DFT results

Calculations on C4 Nb3 Sc1 Y1 (space group Cm) ((001) biaxial strain, ε_∥ = +2.4%, ε_⊥ = 0) with hybrid DFT (HSE06) yield an electronic density of states near the Fermi level (within about 0.2 eV) of 0.272 states/eV per atom, an E_strained − E_unstrained of 23.33 meV atom⁻¹ and an avg. in-plane stress (+ = tension) of 10.98 GPa.

Calculations on Cs2 S2 Se1 (space group Cmc2_1) (-1% uniaxial strain parallel to [001]) with M06-2X yield a computed band gap E_g of 4.43 eV.

Calculations on Al3 Co1 Rh2 (space group P4/mmm) with DFT-PBEsol yield a magnetic moment of 0.04 μB per atom.

With rVV10, we obtain for C14H16Cl2N2O6 (space group P-1) a volume per atom of 9.5 Å³ per atom. Experimentally, it has a volume of 9.91 Å³/atom (180 K, diffraction).

Calculations on In3Ga5As8 (space group R3m) (at 4 GPa) with DFT-PBEsol yield a volume per atom of 23.4 Å³ per atom.

Calculations on Bi2 Hg1 Sn1 (space group I-42d) with hybrid DFT (HSE06) yield a computed band gap E_g of 0.00 eV.

Calculations on MnS6F2 (space group C2/m) with OFR2 yield a largest atomic spin magnetic moment of 4.503 Bohr magnetons.

With DFT-PBEsol, we obtain for C15 TiCo2 (space group Fd-3m) a volume per atom of 11.7 Å³ per atom. In the lab, it shows a volume of 12.55 Å³/atom (diffraction).